Computed values

Formula; Symmetry; Functional; Static relative permittivity; experiment
GdF3; #62; r2SCAN and HSE06; 10.8; GdF3 (Pnma): static permittivity = 8.9 (film, 45 nm, capacitance at 10 kHz)
Ca2(O2)F2; #12; DFT-r2SCAN; 7.7; -
In6TeO12; R-3; DFT-r2SCAN; 14.7; -
KLaFe(CN)6; #163; DFT-r2SCAN; 6.0; -